Computed values

1. Ta<sub>3</sub>GeC in Cmcm, no. 63: r2SCAN meta-GGA calculated band-gap energy 0.00 eV
2. orthorhombic PrPd2Sn4 in Cmcm, no. 63, (111)-oriented surface: r²SCAN+rVV10 E<sub>vac</sub> − E<sub>F</sub> 3.61 eV
3. BiTiNbO<sub>6</sub> in Pna2<sub>1</sub>, no. 33: HSE06 hybrid DFT calculated min. direct gap 3.74 eV, calculated band gap in the presence of spin-orbit coupling 3.62 eV, mass density 6.69 g/cm^3, formation energy ΔE<sub>cp</sub> relative to the most competing phases 24 meV atom⁻¹
4. kesterite Cu<sub>2</sub>ZnSnSe<sub>4</sub> in I-4, no. 82: r2SCAN meta-GGA formation energy per atom -0.47 eV/atom; vs experiment: formation enthalpy = -392 kJ/mol, or -0.5079 eV/atom (calorimetry of direct synthesis from the elements)
5. Cd<sub>3</sub>BeSe<sub>4</sub>(100) surface in P-43m, no. 215: r²SCAN+rVV10 specific surface energy 0.65 J m-2
6. Mg<sub>4</sub>VO<sub>5</sub> in I4/m, no. 87: r²SCAN+U, under hydrostatic pressure bulk modulus under hydrostatic pressure 171 GPa
7. SmMnSi<sub>2</sub> in Cmcm, no. 63: r2SCAN meta-GGA modulus of rigidity (G) 70 GPa, tensile modulus 167 GPa
8. Na3SbO4 in P2/c, (10-1) surface: r2SCAN meta-GGA E<sub>vac</sub> − E<sub>VBM</sub> 5.38 eV
9. Er<sub>4</sub>BSe<sub>3</sub> in Cmmm, no. 65: r2SCAN meta-GGA modulus of rigidity (G) 58 GPa, tensile modulus 143 GPa
10. scheelite-type EuMoO<sub>4</sub>: r²SCANh formation energy per atom -2.73 eV/atom
11. Y<sub>4</sub>ThN<sub>5</sub> in I4/mmm, no. 139: r2SCAN meta-GGA mass density 7.15 g/cm^3, formation energy ΔE<sub>cp</sub> relative to the most competing phases 13 meV atom⁻¹, E<sub>coh</sub> 6.54 eV/atom, N(E<sub>F</sub>) 0.14 per eV per atom
12. Fe<sub>2</sub>(SeO<sub>4</sub>)<sub>3</sub> in P2<sub>1</sub>/c, no. 14: r²SCAN+U formation energy per atom -1.02 eV/atom
13. MgHfO<sub>3</sub> in R3c, no. 161: PBE0 calculated band-gap energy 7.65 eV
14. Fe<sub>2</sub>SiSe<sub>4</sub> in Pnma, no. 62: Boltzmann equation in r²SCAN (remark: without scattering by spins) max-to-min anisotropy ratio of the phonon thermal conductivity at 300 K from r²SCAN BTE calculations 1.81, lowest principal lattice thermal conductivity at 300 K from the phonon Boltzmann equation with r2SCAN force constants 1.50 W m⁻¹ K⁻¹, orientation-averaged phonon thermal conductivity at 300 K from r²SCAN Boltzmann transport calculations 2.13 W m⁻¹ K⁻¹, r2SCAN orientationally averaged lattice thermal conductivity κ<sub>lat</sub> for 50 nm grains at 300 K 1.5 W m⁻¹ K⁻¹
15. HfCu<sub>4</sub>Cd(100) surface in F-43m, no. 216: r2SCAN meta-GGA specific surface energy 1.96 J m-2
16. Ca<sub>2</sub>TiRuO<sub>6</sub> in P2<sub>1</sub>/c, no. 14: r2SCAN meta-GGA magnetization M 0.20 μB/atom
17. Sn<sub>2</sub>Te<sub>5</sub> in C2/m, no. 12, gap: own, wavelength: 365, period: 100, width: 30, height: 150: Meep, on r²SCAN polarization extinction ratio (PER) of the wire grid at 365 nm 30.6 dB, wire-grid transmission for the passed polarisation at 365 nm 67 %
18. fcc In(100) surface: r²SCAN+rVV10 E<sub>vac</sub> − E<sub>F</sub> 4.05 eV; vs experiment: In (tetragonal, I4/mmm): work function = 4.12 eV
19. Lu<sub>4</sub>Zr<sub>3</sub>O<sub>12</sub> in P-1, no. 2: r2SCAN meta-GGA bulk modulus 176 GPa
20. Ni<sub>3</sub>PtGa<sub>4</sub>(11-23) surface in R3, no. 146, spin-restricted: r2SCAN meta-GGA specific surface energy 1.52 J m-2
21. Ca<sub>3</sub>Ir<sub>4</sub>Ge<sub>4</sub> in I-43m, no. 217: r2SCAN meta-GGA modulus of rigidity (G) 45 GPa, tensile modulus 121 GPa
22. Sc<sub>3</sub>Cu<sub>2</sub>Hg<sub>4</sub> in P-6, no. 174: r2SCAN meta-GGA formation energy per atom -0.34 eV/atom
23. BaPdBi in P-6m2, no. 187: r2SCAN meta-GGA formation energy per atom -0.85 eV/atom
24. RbGeH in P21/m: r²SCAN+rVV10 relaxation strength for thermoelastic damping (TED) at 300 K from r2SCAN 25.97 parts per thousand